Calculated properties

WZ indium phosphide, -2% biaxial strain in the (0001) plane by PBE+D3(BJ) (remark: without LO-TO splitting) → maximum zone-center phonon frequency (no LO-TO splitting) 336 cm-1 [expt.: InP (F-43m): highest zone-centre phonon 304 cm⁻¹ (at room temperature, by Raman scattering, on a single crystal)]
trigonal HfZrTaN<sub>3</sub> (space group P-3m1, trigonal) by PET-OMat-S (machine-learned potential) (remark: without LO-TO splitting) → maximum zone-center phonon frequency (no LO-TO splitting) 535 cm-1
monoclinic Ag<sub>2</sub>CuSn (space group P2<sub>1</sub>/m, monoclinic) by MACE-MPA-0 (machine-learned potential) → atomic volume 18 Å³/atom
TiMoGeSi3 (space group C2), -1.5% biaxial strain in the (001) plane by PBEsol → d<sub>max</sub> from Ge to its first coordination shell 2.741 Å, relative change in the (001) interplanar spacing 0.861 %
tetragonal CoFeN<sub>2</sub> (space group P-4m2, tetragonal), +0.8% biaxial strain in the (001) plane by PBEsol → atomic volume 9 Å³/atom
hexagonal WRh (space group P-6m2, hexagonal) by vdW-DF-C09 → formation energy -0.1 eV per atom
rhombohedral In<sub>3</sub>GaAl<sub>3</sub>P<sub>7</sub> (space group R3m, rhombohedral) by MACE-MPA-0 (machine-learned potential) → atomic volume 23 Å³/atom
TiVO4 (space group Cmmm), on the lattice of HfVO4 by PBE → DOS near E<sub>F</sub> (about ±0.2 eV) 0.649 states/eV per atom, spin polarization near the Fermi level 100 %, maximum site-projected spin moment 1.038 Bohr magnetons
GeSb2S4, sheet by RPBE (remark: doubtful) → ionisation energy 4.9 eV
HSnPO3, sheet, +2.25% uniaxial strain in its plane, at right angles to a shortest lattice vector by HSE06@PBE → theoretical direct band gap 5.338 eV
hexagonal MoZrN<sub>2</sub> (space group P-6m2, hexagonal) by MACE-MPA-0 (machine-learned potential) (remark: doubtful: it relaxed to a cell whose proportions differ from the given one's by over 8%) → formation energy -0.9 eV per atom
HfZrGe2O8 (space group I-4) by SevenNet-0 (machine-learned potential) (remark: without LO-TO splitting) → maximum zone-center phonon frequency (no LO-TO splitting) 725 cm-1
cesium-I, +3% biaxial strain in the (111) plane, other dimensions held by PBE+SOC → DOS near E<sub>F</sub> (about ±0.2 eV) 0.888 states/eV per atom, mean magnitude of the group velocity on the Fermi surface 7.195 10⁵ m/s, ΔE vs. the undeformed cell 7.848 meV atom⁻¹, mean biaxial stress (tension positive) 0.481 GPa
orthorhombic Fe<sub>2</sub>PtPd<sub>3</sub>Ni<sub>6</sub> (space group Pmm2, orthorhombic) by LDA → theoretical VBM–CBM gap 0.0 eV
tetragonal BaSr<sub>2</sub>Nb<sub>3</sub>O<sub>9</sub> (space group P4/mmm, tetragonal), -0.75% biaxial strain in the (001) plane by PBEsol → length of lattice vector a 4.010 Å, cell parameter along the c axis 12.17 Å, D<sub>calc</sub> 6.238 g/cm^3, average nearest-neighbour interatomic distance 2.172 Å, minimum first-shell coordination distance d<sub>min</sub> of Sr 2.811 Å, d<sub>max</sub> from Sr to its first coordination shell 2.845 Å
trigonal Al<sub>2</sub>AsBi (space group P3m1, trigonal) by r2SCAN → theoretical VBM–CBM gap 0.2 eV
orthorhombic YSc<sub>4</sub>InN<sub>6</sub> (space group Amm2, orthorhombic) by r2SCAN → theoretical direct band gap 1.447 eV
wurtzite CdTe (space group P63mc) by SevenNet-l3i5 (machine-learned potential) → lowest zone-center optical phonon frequency (negative if imaginary) 27.26 cm-1
monoclinic ordered AlP<sub>0.25</sub>As<sub>0.75</sub> (space group Cm, monoclinic) by GFN1-xTB (tight binding) → lowest zone-center optical phonon frequency (negative if imaginary) 48.21 cm-1
rhombohedral Bi<sub>2</sub>RuFeO<sub>6</sub> (space group R3, rhombohedral), +1.6% uniaxial strain along [0001] by MACE-MPA-0 (machine-learned potential) → atomic volume 13 Å³/atom
2H-silicon carbide, started as wurtzite by MEAM (force field) → incompressibility 229 GPa [expt.: SiC (zinc-blende (B3, 3C), F-43m): bulk modulus 221 GPa (powder, 300 K, in situ synchrotron XRD)]
Pd (space group Im-3m) by EAM (force field) (remark: doubtful: the cell is unstable against strain in DFT) → incompressibility 196 GPa [expt.: Pd (cubic, Fm-3m): bulk modulus 193.06 GPa (298 K)]
rock-salt HfN (space group Fm-3m), -0.8% biaxial strain in the (001) plane by PBE → atomic volume 12 Å³/atom [expt.: unstrained HfN (Fm-3m): volume 11.53 Å³/atom (diffraction)]
rhombohedral silver chromium disulfide (AgCrS<sub>2</sub>) (space group R3m, rhombohedral), +1.5% uniaxial strain along [1-100] by PBEsol (remark: doubtful) → directionally averaged hole effective mass (harmonic mean) 0.739 m_e